DFT results

1. Cu2Si in P-62m, No. 189: PET-MAD-S 1.6 (machine-learned potential) elastic modulus C44 20.63 GPa, Poisson's ratio (Voigt–Reuss–Hill average) 0.366, polycrystalline longitudinal sound velocity 4.994 km s⁻¹, polycrystalline transverse sound velocity 2.294 km s⁻¹, elastic Debye temperature θD 336.4 K
2. Cd3ZnTe4 in Pmc21, (010) surface, 15.6 Å film: SOGGA ionization potential (IP) 5.1 eV
3. Ca3Mg3In2Ga in P-62m: PET-OMat-S (machine-learned potential) lowest zone-centre optic mode frequency (negative when imaginary) 80.07 cm⁻¹
4. (1 1 0) MgSc2Zn surface in P4mm, No. 99, film 4.4 angstroms in thickness: DFT-PBEsol near-Fermi-level density of states (DOS, window half-width ≈ 0.2 eV) 1.303 states/eV per atom
5. (1 0 0) Ag2SnSTe2 surface in Cmc2_1, No. 36, film 6.6 angstroms in thickness: DFT-PBEsol electron affinity χ 4.4 eV
6. YPt3As in I4mm, No. 107, Au_Pt (8-fold site), 1 out of 15: N12 near-Fermi-level density of states (DOS, window half-width ≈ 0.4 eV) 0.473 states/eV per atom
7. NiAsO4 in I4_1md, No. 109: MACE-MPA-0 (machine-learned potential) (remark: doubtful: the cell is unstable against strain in DFT) elastic modulus C44 83.34 GPa, Poisson's ratio (Voigt–Reuss–Hill average) 0.318, polycrystalline longitudinal sound velocity 6.801 km s⁻¹, polycrystalline transverse sound velocity 3.513 km s⁻¹, elastic Debye temperature θD 548.7 K
8. Mg4SnGeO8 in Cm, No. 8: DFT-HSE06 heat of formation -2.3 eV atom⁻¹
9. ScV2B6 in P6/mmm, No. 191, Mn_V, 1 out of 12: DFT-PBEsol near-Fermi-level density of states (DOS, window half-width ≈ 0.4 eV) 0.313 states/eV per atom, spin polarization near the Fermi level 5.21 %, total magnetic moment per cell 2.774 μ_B, maximum site-projected spin moment 2.131 μ_B
10. Po3Bi2 in R-3m, No. 166, atomically thin sheet, 3 ML: PBEsol+D3 electron affinity χ 4.6 eV
11. TiMnO4 in I-4m2, No. 119, Fe_Mn, 1 out of 5: DFT-r2SCAN total magnetic moment per cell 16 μ_B, maximum site-projected spin moment 3.325 μ_B
12. Fe3O4 in Amm2, No. 38, Sc_Fe (site 1 of 2), 1 out of 18: DFT-PBEsol (remark: doubtful: the cell isn't fully relaxed) substitution energy E_sub -6.0 eV
13. V3P in I-4, No. 82, neutral H_i, supercell of 32 atoms: vdW-DF2 near-Fermi-level density of states (DOS, window half-width ≈ 0.4 eV) 0.869 states/eV per atom
14. (0 1 0) Mn2Co3Al surface in Cmmm, No. 65, film 17.8 angstroms in thickness: DFT-HSE06 near-Fermi-level density of states (DOS, window half-width ≈ 0.2 eV) 0.348 states/eV per atom, spin polarization near the Fermi level -4.68 %, maximum site-projected spin moment 3.902 μ_B
15. La3NTe3 in C2/m, No. 12, P_Te (next to 5 La and 1 Te), dopant: P, 16.7%: r2SCAN+D3(BJ)-ATM total magnetic moment per cell 1 μ_B, maximum site-projected spin moment 0.362 μ_B
16. (11-20) AgBr3 surface in R-3m, No. 166, film 4.2 angstroms in thickness: DFT-HSE06 theoretical Eg (direct) 2.687 eV
17. Na2AlScTeSe3 in C2/m, No. 12: DFT-r2SCAN hole conductivity effective mass (directional harmonic mean) 0.384 m_0, alloy formation enthalpy from the P2/m parent compounds Na2AlScTe4 and Na2AlScSe4 27.51 meV atom⁻¹
18. (1 0 0) Ti2CuH2 surface in I4/mmm, No. 139, film 9.3 angstroms in thickness: DFT (LDA) (remark: doubtful: it includes the strain energy of another functional's geometry) γ_surf 2.2 J m-2
19. orthorhombic Ba2SiO4 in Pnma, No. 62, Sc_Ba (20-fold site), 1 out of 8: DFT-PBEsol (remark: doubtful: two programs disagree under PBEsol) maximum site-projected spin moment 0.462 μ_B
20. GeSi2 in I41/amd, neutral Ge vacancy, 30-atom cell, Ge-rich: DFT-r2SCAN defect formation enthalpy ΔHf 4.0 eV
21. Ag2BiO3 in Pnn2, No. 34, Zn_Ag (3-fold site), 1 out of 8: SOGGA (remark: doubtful: the moment doesn't fit the electron count, so bands are partly filled on this k-mesh) theoretical largest gap near EF 1.020 eV, theoretical E_gap (HOMO-LUMO) 0.000 eV; vs experiment: undoped Ag2BiO3 (orthorhombic Pnn2): band gap 1.25 eV (ceramic, spectroscopic ellipsometry)
22. MgRu2Ge2 in I4/mmm, (100) surface, 6.3 Å film: DFT-HSE06 near-Fermi-level density of states (DOS, window half-width ≈ 0.2 eV) 0.299 states/eV per atom
23. (0 1 0) Zr2NiCu surface in P2_1/m, No. 11, film 6.2 angstroms in thickness: DFT-HSE06 theoretical E_gap 0.0 eV
24. (11-20) Co3Ni2Ag surface in P-6m2, No. 187, film 7.6 angstroms in thickness: DFT-HSE06 (remark: doubtful: the cells may be in different spin or electronic states, so their differences needn't come from the stated change) workfunction 4.1 eV
25. Ga5Al3P5As3 in P1, No. 1, neutral v_Ga (site 3 of 5), supercell size: 32 atoms, reference: pure elements: PBEsol+D3(BJ) (remark: doubtful: it includes the strain energy of another functional's geometry) defect formation enthalpy ΔHf 2.7 eV
26. Ti3MoC3N in R3m, No. 160: DFT-r2SCAN mean atomic volume 10 A^3/atom
27. K2CuO2, slab model of the (110) surface, roughly 11 angstroms thick, using the ordered phase's crystallographic axes, outermost copper atoms replaced by cobalt: DFT-r2SCAN ionization potential (IP) 4.0 eV
28. Lu2O2S in P-3m1, No. 164, neutral v_S, supercell size: 30 atoms, reference: pure elements: MACE-MPA-0 (machine-learned potential) defect formation enthalpy ΔHf 3.6 eV
29. IrSn in P-3m1, No. 164, Ta_Sn, 1 out of 18: DFT-HSE06 substitution energy E_sub 0.0 eV
30. Ca2Mg2CuSe5 in Imm2, No. 44: PET-MAD-S 1.6 (machine-learned potential) heat of formation -1.4 eV atom⁻¹
31. NaBiF6 in R-3, No. 148, neutral F_i, supercell of 32 atoms: DFT-r2SCAN displacement d_max of the most displaced host atom 0.962 Å
32. ZrCuGa in Pnma, No. 62, Li_Cu, 1 out of 8: DFT-PBEsol substitution energy E_sub 0.5 eV